crystal & space group & case & theory & result & observed \\
\hline
La$_{4}$Al & I4/m & - & r2SCAN & formation energy from the elements -0.16 eV atom⁻¹ & - \\
silicon(IV) selenide & I-42d & - & r2SCAN & mean atomic volume 26.5 Å³/atom & SiSe2 (Ibam): volume = 28.28 Å³/atom (diffraction) \\
antifluorite dilithium telluride & - & carriers: holes & PBEsol, with the gap widened to HSE06's & optical dielectric constant ε$_{∞}$ with the gap opened to match HSE06 4.6; static dielectric constant with the band gap corrected to the HSE06 value 8.0 & - \\
Al$_{2}$B$_{3}$O$_{6}$N & P6$_{3}$mc & - & r2SCAN & magnetization M 0.00 Bohr magnetons per atom & - \\
LaYS$_{2}$ & R-3m & - & r2SCAN & formation energy from the elements -2.35 eV atom⁻¹ & - \\
Cs$_{2}$NaSbF$_{6}$ & Fm-3m & - & r2SCAN & formation energy from the elements -2.80 eV atom⁻¹ & - \\
ScCo$_{3}$B$_{2}$ & P6/mmm & - & r2SCAN & magnetization M 0.00 Bohr magnetons per atom & - \\
CsHgBr$_{3}$ & P3$_{1}$21 & - & HSE06 & calculated energy band gap 2.08 eV & CsHgBr3 (trigonal noncentrosymmetric, P32): band gap = 3.0 eV (powder, UV-vis diffuse reflectance) \\
CaSnF$_{6}$ & R-3 & temperature: 800 & PET-MAD & average linear CTE (300–800 K, MD with a universal MLIP) 28.7 10⁻⁶/K & - \\
cadmium dichloride & R-3m & - & TASK & calculated difference between the minimum direct gap and the fundamental gap with the TASK functional 0.20 eV & - \\
MgNi$_{3}$Si$_{7}$ & R-3c & wavelength: 350, thickness: 10 & PBEsol & b* 1; chroma C* 1; flat-surface solar absorptance 37 %; T$_{vis}$ (daylight, 10 nm thick film) 12 %; energy width of the hyperbolic regime 0.00 eV; reflectance difference between polarizations at 350 nm 2 points & - \\
tungstia & P6mm & - & r2SCAN & electronic part of the relative permittivity (ε$_{el}$) 5.02; minimum optical vibrational frequency -65 1/cm; refractive index for light polarised along the slowest principal axis 2.35; largest principal value of Z*(W) 12.76 e & WO3 (P21/c): electronic permittivity = 5 (300 K) \\
TiCo2Ir & P4/mmm & - & r2SCAN & crystallographic density D$_{x}$ 11.63 g/cc; decomposition energy ΔE$_{d}$ (compound minus competing phases) 77 meV atom⁻¹; cohesive energy of the solid 5.72 eV atom⁻¹; Fermi-level density of states 0.65 per eV per atom & - \\
AlMoO$_{4}$ & C2/m & - & HSE06 & calculated direct gap E$_{g}$^dir 2.25 eV & - \\
ordered Ta$_{0.5}$Nb$_{2.5}$Te$_{2}$ & Cmmm & - & r²SCAN+rVV10 & magnetization M 0.00 Bohr magnetons per atom & - \\
TaNb$_{2}$MoCo$_{2}$ & Fmm2 & - & PBEsol & ξ$_{0}$ (clean limit) 152 nm; electron–phonon coupling constant times mean square phonon energy 216 meV²; superconducting gap variation over the Fermi surface 33 %; λ$_{L}$ (clean limit) 77 nm; Allen–Dynes logarithmic average frequency 17.7 meV & - \\
PdInO$_{2}$ & R-3m & - & r2SCAN & mean atomic volume 14.0 Å³/atom & - \\
RbVMoO$_{6}$ & P1 & - & r2SCAN & electronic part of the relative permittivity (ε$_{el}$) 4.73; minimum optical vibrational frequency 34 1/cm; frequency of the highest optical mode at the Γ point (LO–TO splitting included) 967 1/cm; largest principal value of Z*(Mo) 10.67 e; refractive index for light polarised along the slowest principal axis 2.26 & - \\
NaCl-type strontium monotelluride & - & - & an optimally tuned hybrid (PBE-based) & tuned fraction of short-range exact exchange 41.5 %; spread Ω of the Wannier function used in the optimal tuning 3.10 Å² & - \\
ordered K$_{1.5}$Li$_{0.5}$TiO$_{3}$ & C2/m & - & HSE06 & electronic part of the relative permittivity (ε$_{el}$) 3.79; lowest optical phonon frequency at Γ -61 1/cm; frequency of the highest optical mode at the Γ point (LO–TO splitting included) 696 1/cm & - \\
K$_{2}$GeSi$_{3}$O$_{9}$ & P6$_{3}$/m & - & r2SCAN & crystallographic density D$_{x}$ 3.33 g/cc; decomposition energy ΔE$_{d}$ (compound minus competing phases) -22 meV atom⁻¹; cohesive energy of the solid 5.67 eV atom⁻¹ & - \\
scandium trichloride & R-3 & - & r2SCAN & static dielectric constant 6.2 & - \\
Bi-2201 (Sr$_{2}$Bi$_{2}$CuO$_{6}$) & I4/mmm & - & r2SCAN & smallest eigenvalue of the plasma frequency tensor 0.24 eV; flat-surface solar absorptance 70 %; T$_{vis}$ (daylight, 200 nm thick film) 22 % & - \\
TaSeS & P3m1 & - & LDA & formation energy from the elements -0.98 eV atom⁻¹ & - \\